Calculated properties

Q: What does PBE+U give for Li₂Ni₂TeO₆ (space group No. 12)?
A: The cell parameter a is 5.286 Å, the lattice parameter b is 8.942 Å, the c is 5.238 Å and the cell angle beta (conventional cell) is 110.1 degrees.

Measurements on HfS2 (P-3m1) find a highest zone-centre phonon of 338 cm⁻¹ (Raman at room temperature).
Q: What does LDA give for HfS₂ (space group No. 137) (remark: without LO-TO splitting)?
A: The top zone-centre optical mode is 387 cm-1.

Q: What does LDA give for CoNi2Cu (space group Cmmm)?
A: The magnetic moment per atom is 0.65 μB/atom.

Q: What does PBE give for a sheet of PbZnSe2?
A: The cell parameter a is 4.099 Å, the mean distance to the closest neighbouring atom is 2.613 Å, the distance between the outermost atomic planes is 5.089 Å, the d_min(Se–first shell) is 2.409 Å and the d_max from Se to its first coordination shell is 2.817 Å.

Task: estimate the WC result for GaBP₂ (space group No. 160) ((0001) plane strained biaxially by +1.6%).
Answer: me* 0.33 mₑ

Q: What does PBE give for NiAgCu₄Al₂ (space group No. 160)?
A: The E_form is -0.16 eV/atom.

Q: What does PBE+D3(BJ) give for WSeTe (space group No. 164)?
A: The theoretical minimum direct energy gap is 1.369 eV.

Task: estimate the SevenNet-l3i5 (machine-learned potential) result for MnCoTe2 (space group Pmma).
Answer: G_VRH 40.69 GPa and Young's modulus E in the Hill approximation 110.5 GPa

Q: What does rev-vdW-DF2 give for a 2D slab of BN (under an in-plane biaxial strain of +3%) (remark: without LO-TO splitting)?
A: The top zone-centre optical mode is 1185 cm-1.

When HfCl4 (P2/c) is measured, the volume is 27.35 Å³/atom (diffraction).
Task: estimate the PET-MAD-S 1.6+D3(BJ) (machine-learned potential) result for HfCl₄ (space group No. 13).
Answer: average volume per atom 27.2 A^3/atom

When unstrained CaSb2O6 (P-31m) is measured, a = 5.24, c = 5.022 Å (294 K, diffraction).
Task: estimate the PBEsol result for PbSb2O6-type CaSb2O6 (space group P-31m) (+0.75% uniaxial strain along [1-100]).
Answer: cell parameter a 5.296 Å, c 5.014 Å, ρ_calc 5.204 g/cm^3, mean distance to the closest neighbouring atom 2.047 Å, d_min(Ca–first shell) 2.393 Å and d_max from Ca to its first coordination shell 2.400 Å

Q: What does MACE-MPA-0 (machine-learned potential) give for TiWCo₄ (space group No. 216)?
A: The G_VRH is 80.86 GPa, the Young's modulus E in the Hill approximation is 214.8 GPa, the C11 is 299.9 GPa, the C12 is 163.0 GPa, the C44 is 90.37 GPa and the νH is 0.328.